| Compound | Symmetry | Method | Remark | Formation energy [eV/atom] | experiment |
|---|---|---|---|---|---|
| In3AlAs2Bi2 | Cm | PET-OMat-S (machine-learned potential) | - | -0.1 | - |
| Cd2Li2NP | R3m, #160 | PBE | doubtful: it includes the strain energy of another functional's geometry | -0.2 | - |
| VZrHf2N4 | Cmmm, #65 | PBEsol | - | -1.7 | - |
| Ni3CoSiGe3 | Pm, #6 | LDA | doubtful: it includes the strain energy of another functional's geometry | -0.4 | - |
| NiAs-type PtSb | P63/mmc | PBEsol | - | -0.4 | formation enthalpy -105 kJ/mol (298.15 K, direct synthesis calorimetry) |
| InGa2YN4 | P2/m, #10 | PET-MAD-S 1.6 (machine-learned potential) | - | -0.5 | - |
| BiSb3Te6 | R3m, #160 | PBE+D3(BJ) | - | -0.1 | - |
| Fe2Er5B7 | Cmmm, #65 | PBE | - | -0.1 | - |
| VWSe4 | P-6m2 | LDA | doubtful: it includes the strain energy of another functional's geometry | -0.7 | - |
| GaBNP | P-6m2 | LDA | - | -0.2 | - |
| GeSiN2O | Cc, #9 | LDA | - | -1.4 | - |
| Ta2MoHg | Fm-3m | r2SCAN | - | 0.3 | - |